Computed values

* orthorhombic GeSi2 (Imma), (010) face, H-capped slab of thickness 17.5 Å: PBEsol ionisation energy 4.39 eV
* O2Si, thin (010)-oriented layer, about 9 Å thick, with selenium in place of the outermost oxygen: HSE06 ionisation energy 6.32 eV
* rhombohedral As3In5P2 (R3m), (11-20) face, d_slab = 4.2 Å: PBEsol ionisation energy 5.21 eV
* Si, (001) face, H-capped slab of thickness 12.2 Å: PBEsol ionisation energy 4.94 eV
* hexagonal GaS, 2D form, 3 monolayers: PBE+rVV10L ionisation energy 5.85 eV; vs experimental value: GaS (P63/mmc): ionisation energy 6.5 eV (ultraviolet photoemission in ultrahigh vacuum)
* argutite (GeO2), (100) face, d_slab = 6.6 Å: PBEsol ionisation energy 8.48 eV
* orthorhombic BaH2, (100) face, d_slab = 6.6 Å: PBEsol ionisation energy 4.52 eV
* zincblende GaN (F-43m), (110) face, d_slab = 9.5 Å: PBEsol ionisation energy 5.83 eV; vs experimental value: GaN (P63mc): ionisation energy 7.5 eV (p-type; sum of electron affinity and band gap)
* orthorhombic K2SnTe3 (Cmce), (001) face, d_slab = 13.3 Å: PBE ionisation energy 5.24 eV
* γ-InSe (R3m), 2D form, 2 monolayers: LDA ionisation energy 5.64 eV
* tetragonal HfO4Zr (I4_1/a), (110) face, d_slab = 7.1 Å: PBEsol ionisation energy 5.83 eV
* rhombohedral CdGeP2 (R3m), (11-20) face, d_slab = 4.0 Å: PBEsol ionisation energy 5.64 eV
* Ti2SiTe6 (C2/m), (010) surface, 3.6 Å film: PBE ionisation energy 5.21 eV
* 2H-S2Sn (P-3m1), 2D form, 4 monolayers: PBE0@PBE ionisation energy 7.56 eV; vs experimental value: S2Sn (P-3m1): ionisation energy 6.54 eV
* In5GaTe6, sheet: PBE+rVV10L ionisation energy 5.41 eV
* BAl2P2As (Imm2), (100) surface, 3.7 Å film: r²SCAN ionisation energy 5.98 eV
* rhombohedral GaInSSe (R3m), 2D form, 2 monolayers: PBE0@PBE (remark: doubtful) ionisation energy 6.66 eV
* scheelite-type AsO4Y, (001) face, d_slab = 5.6 Å: vdW-DF ionisation energy 7.24 eV
* trigonal MoSSe (P3m1), 2D form, 1-layer-thick film: HSE06 (remark: doubtful) ionisation energy 5.70 eV
* trigonal PtS2 (P-3m1), 2D form, 2 monolayers: PBE ionisation energy 5.52 eV
* zinc-blende GaAs (F-43m), (110) surface, 10.2 Å film: LDA ionisation energy 5.13 eV; vs experimental value: ionisation energy 5.47 eV ((110) face)
* orthorhombic N2OTi2 (Cmc2_1), (010) face, d_slab = 9.1 Å: PBE ionisation energy 4.71 eV
* zincblende CSn, (110) face, H-capped slab of thickness 7.1 Å: r²SCAN ionisation energy 4.73 eV
* BiSb3Se4Te2, neutral Se monovacancy (V_{Se}) (site 3 of 4) in a sheet, 20 atoms per supercell: HSE06@PBE ionisation energy 5.06 eV